Simulation summary

We ran r2SCAN meta-GGA on the scandium cobalt nickel silicide Sc2CoNi3Si4 (space group P-4m2) and found that its average volume per atom is 14 Å3/atom.

We ran r²SCAN+rVV10 on PtRhTe2I2 (space group C2/m) and found that its average volume per atom is 29 Å3/atom.

We ran r²SCAN+U on CaMnO3 (space group R-3c) and found that its average volume per atom is 10 Å3/atom.

We ran r²SCAN+rVV10 on Ac2TiSeS4 (space group Pmc21) and found that its average volume per atom is 24 Å3/atom.

We ran r2SCAN meta-GGA on SrZn(CO3)2 (space group R-3) and found that its average volume per atom is 12 Å3/atom.

We ran r2SCAN meta-GGA on Gd2Os3Ir6B6 (space group P6/mmm) and found that its average volume per atom is 14 Å3/atom.

We ran r2SCAN meta-GGA on the lead lanthanum sulfide PbLa2S4 (space group I-42d) and found that its average volume per atom is 24 Å3/atom.

When Zr2NbRu (space group P4/mmm) is calculated with r2SCAN meta-GGA, the average volume per atom is 19 Å3/atom.

When orthorhombic SrIrO3 is calculated with GGA-PBE, the average volume per atom is 13 Å3/atom.

We ran HSE06 hybrid DFT on the zinc beryllium nitride ZnBe2N2 (space group I4/mmm) and found that its average volume per atom is 10 Å3/atom.

When intermetallic Co2ZrAl (space group Fm-3m) is calculated with r2SCAN meta-GGA, the average volume per atom is 14 Å3/atom.

When the rhodium vanadium germanide Rh2VGe (space group I4/mmm) is calculated with r2SCAN meta-GGA, the average volume per atom is 14 Å3/atom.

When L10 VIr (space group P4/mmm) is calculated with GGA-PBE, the average volume per atom is 14 Å3/atom. When it is measured, the volume is 13.79 Å³/atom (diffraction).

We ran r2SCAN meta-GGA on the potassium cobalt iron oxide K2CoFeO4 (space group I-4) and found that its average volume per atom is 15 Å3/atom.

We ran r2SCAN meta-GGA on Cs2ZnSiO4 (space group Cm) and found that its average volume per atom is 17 Å3/atom.

We ran r²SCAN+U+rVV10 on vivianite (Fe3(PO4)2·8H2O) and found that its average volume per atom is 8 Å3/atom. Measurements on it find a volume of 8.38 Å³/atom (diffraction).

We ran GGA-PBE on the silver lanthanum oxide AgLaO2 (space group P63/mmc) and found that its average volume per atom is 20 Å3/atom.

When Rb3NaMo2O8 (space group P-3m1) is calculated with r2SCAN meta-GGA, the average volume per atom is 18 Å3/atom.

When delafossite CuInO2 (space group R-3m) is calculated with GGA-PBE, the average volume per atom is 14 Å3/atom. In experiments on it, the volume is 13.60 Å³/atom (diffraction).

When ScZrPt2 (space group Fm-3m) is calculated with r2SCAN meta-GGA, the average volume per atom is 18 Å3/atom.

We ran r²SCANh on AlSb3O8 (space group C2) and found that its average volume per atom is 13 Å3/atom.

We ran r2SCAN meta-GGA on the barium lutetium niobium oxide Ba2LuNbO6 (space group C2/m) and found that its average volume per atom is 15 Å3/atom.

We ran HSE06 hybrid DFT on barium indium tantalate (Ba2InTaO6) (space group Fm-3m) and found that its average volume per atom is 14 Å3/atom.

When SrGeIrO6 (space group P312) is calculated with r2SCAN meta-GGA, the average volume per atom is 13 Å3/atom.

When BeBO2F (space group P21) is calculated with r2SCAN meta-GGA, the average volume per atom is 9 Å3/atom.

We ran r²SCAN+D3 on zircon-type yttrium vanadate and found that its average volume per atom is 13 Å3/atom. Experiment gives it a volume of 13.28 Å³/atom (diffraction).

We ran r2SCAN meta-GGA on the potassium zinc thallium antimonide KZn4TlSb4 (space group I4) and found that its average volume per atom is 26 Å3/atom.

When CsSbP2S6 (space group P21) is calculated with r²SCAN+rVV10, the average volume per atom is 27 Å3/atom.

We ran r2SCAN meta-GGA on Mg2P (space group P-3m1) and found that its average volume per atom is 23 Å3/atom.

When intermetallic Tb2Ir2Zn (space group Immm) is calculated with r2SCAN meta-GGA, the average volume per atom is 20 Å3/atom.

We ran r2SCAN meta-GGA on barium metagermanate (BaGeO3) (space group P212121) and found that its average volume per atom is 17 Å3/atom.

When the gadolinium rhodium phosphide GdRhP (space group I41md) is calculated with r2SCAN meta-GGA, the average volume per atom is 19 Å3/atom.